DFT results

When CdHg$_{2}$Zn$_{3}$O$_{6}$ [No. 8] is calculated with SevenNet-l3i5+D3(BJ) (machine-learned potential), the volume is 14.5 A^3/atom.

We ran HSE on ScInAl$_{2}$N$_{4}$ [No. 156] (biaxially strained by -2% in the (10$\bar{1}$0) plane) and found that its calculated minimum direct band gap is 2.723 eV.

We ran HSE06@PBE on SrAgSeH [P4/nmm] and found that its calculated minimum direct band gap is 2.087 eV.

When LaPt$_{2}$GeAs [No. 25] is calculated with MS2 (remark: doubtful: it includes the strain energy of another functional's geometry), the formation energy is -1.00 eV per atom.

When antifluorite K2Se [Fm-3m] (on the lattice of K2S) is calculated with WC, the lowest zone-center optical phonon frequency (negative if imaginary) is 138.8 1/cm.

When HfPtS$_{4}$ [No. 10] is calculated with r2SCAN+rVV10, the CBM effective mass is 0.44 m₀.

When Ga$_{2}$Al$_{2}$Sb$_{3}$P [No. 156] (biaxially strained by -3% in the (0001) plane) is calculated with GGA-PBEsol (remark: doubtful: the gap is so narrow that the bands may be crossed or inverted), the calculated minimum direct band gap is 0.124 eV.

We ran PET-OMat-S (machine-learned potential) on Ir2RuPtSi8 [Pmm2] and found that its VRH shear modulus G is 35.82 GPa and its Hill Young's modulus E$_{H}$ is 100.6 GPa.

We ran rev-vdW-DF2 on a freestanding sheet of CdPb$_{3}$O$_{4}$ and found that its EA is 2.83 eV.

When AgAu$_{2}$Sn [No. 216] is calculated with GGA-PBE, the formation energy is -0.02 eV per atom.

When CoAgTe$_{4}$ [No. 10] (biaxially strained by -0.75% in the (001) plane) is calculated with rev-vdW-DF2, the longest center-to-vertex distance in the Co coordination polyhedron is 2.576 Å and the (001) out-of-plane strain is 0.604 %.

When TiNiSn [No. 216] (same cell size and shape as HfNiSn) is calculated with GGA-PBEsol (remark: without LO-TO splitting), the maximum zone-center phonon frequency (no LO-TO splitting) is 216 1/cm. When unstrained TiNiSn (F-43m) is measured, the highest zone-centre phonon is 255 cm⁻¹ (Raman spectroscopy).